DFT results

[DFT-PBEsol] K₂SrPb₂Se₄ [C2/m, monoclinic] (remark: doubtful): one-third of the trace of the high-frequency dielectric tensor = 6.686, n∞ (orientational average) = 2.586
[DFT-PBEsol] Mg₂Sn₂SSe₃ [Pmm2, orthorhombic] (remark: doubtful): one-third of the trace of the high-frequency dielectric tensor = 14.32, n∞ (orientational average) = 3.784
[r2SCAN+D3(BJ)] CsK₂YNb₂O₈ [P3̄m1, trigonal]: one-third of the trace of the high-frequency dielectric tensor = 3.122, n∞ (orientational average) = 1.767, extraordinary minus ordinary refractive index = 0.019
[DFT-PBEsol] RbSnInBr₄Cl₂ [C2, monoclinic]: one-third of the trace of the high-frequency dielectric tensor = 3.417, n∞ (orientational average) = 1.849
[DFT-PBEsol] InBN₂ [P4̄m2, tetragonal], pressurized to 4.5 GPa (remark: doubtful): one-third of the trace of the high-frequency dielectric tensor = 8.090, n∞ (orientational average) = 2.844
[r2SCAN+D3(BJ)] SrTa2O6 [P-31m]: one-third of the trace of the high-frequency dielectric tensor = 3.766, n∞ (orientational average) = 1.941, extraordinary minus ordinary refractive index = -0.300
[DFT-r2SCAN] MgBe₂S₃ [Cc, monoclinic]: one-third of the trace of the high-frequency dielectric tensor = 4.551, n∞ (orientational average) = 2.133
[DFT-PBEsol] Cd₆MgS₇ [R3m, rhombohedral] (remark: doubtful): one-third of the trace of the high-frequency dielectric tensor = 6.004, n∞ (orientational average) = 2.450
[DFT-r2SCAN] La4Se3O4 [Amm2] (remark: doubtful: the k-mesh, or the interpolation on it, may be too coarse): one-third of the trace of the high-frequency dielectric tensor = 7.615
[DFT-r2SCAN] HgPb₂I₂Cl₂ [Cm, monoclinic]: one-third of the trace of the high-frequency dielectric tensor = 4.797, n∞ (orientational average) = 2.190
[DFT-PBEsol] GaAl₄BP₆ [Cm, monoclinic] (remark: doubtful): one-third of the trace of the high-frequency dielectric tensor = 9.511, n∞ (orientational average) = 3.084
[DFT-PBEsol] Tl₃VSeS₃ [R3m, rhombohedral]: one-third of the trace of the high-frequency dielectric tensor = 9.054, n∞ (orientational average) = 3.009
[DFT-PBEsol] MgGa₂SiAs₄ [I4̄2m, tetragonal] (remark: doubtful): one-third of the trace of the high-frequency dielectric tensor = 12.45, directionally averaged lattice thermal conductivity κL at 300 K = 16.21 W/m-K, lattice contribution to the thermal conductivity normal to the c axis at 300 K = 16.22 W/m-K, lattice thermal conductivity κL along c at 300 K = 16.19 W/m-K, average lattice thermal conductivity of the isotopically pure crystal at 300 K = 16.36 W/m-K, n∞ (orientational average) = 3.528
[SG4] CsInBr3 [Imm2]: one-third of the trace of the high-frequency dielectric tensor = 2.954, n∞ (orientational average) = 1.719
[DFT-PBEsol] V₂MoO₈ [Cmm2, orthorhombic], +1% [100] uniaxial strain (remark: doubtful): one-third of the trace of the high-frequency dielectric tensor = 6.538, n∞ (orientational average) = 2.557
[r2SCAN+D3(BJ)-ATM] KLa2TaS4O2 [P-1]: one-third of the trace of the high-frequency dielectric tensor = 5.580, n∞ (orientational average) = 2.362
[DFT-PBEsol] Sr₂Ca₄TeSeS₄ [C2, monoclinic]: one-third of the trace of the high-frequency dielectric tensor = 5.514, n∞ (orientational average) = 2.348
[r2SCAN+D3(BJ)-ATM] BeZn₃Te₄ [P4̄m2, tetragonal]: one-third of the trace of the high-frequency dielectric tensor = 7.586, n∞ (orientational average) = 2.754, extraordinary minus ordinary refractive index = 0.006
[DFT (LDA)] RaBi₂O₆ [P3̄1m, trigonal]: one-third of the trace of the high-frequency dielectric tensor = 4.242, n∞ (orientational average) = 2.060
[DFT-PBEsol] HgTl₂Cl₂ [I4/mmm, tetragonal]: one-third of the trace of the high-frequency dielectric tensor = 4.637, n∞ (orientational average) = 2.153
[DFT-PBEsol] Lu₃InC₆N₁₂ [R3, rhombohedral]: one-third of the trace of the high-frequency dielectric tensor = 4.000, n∞ (orientational average) = 2.000, extraordinary minus ordinary refractive index = 0.607
[DFT-PBEsol] Sc₅GaN₆ [Cm, monoclinic]: one-third of the trace of the high-frequency dielectric tensor = 6.684, n∞ (orientational average) = 2.585
[DFT-PBEsol] MgZnSSe [R3m], +3% biaxial strain in the (10-10) plane, other dimensions held (remark: doubtful): one-third of the trace of the high-frequency dielectric tensor = 5.625, n∞ (orientational average) = 2.372
[DFT-PBEsol] zinc-blende BeSe: one-third of the trace of the high-frequency dielectric tensor = 6.122, n∞ (orientational average) = 2.474, extraordinary minus ordinary refractive index = 0.000 [observed: electronic permittivity = 6.1]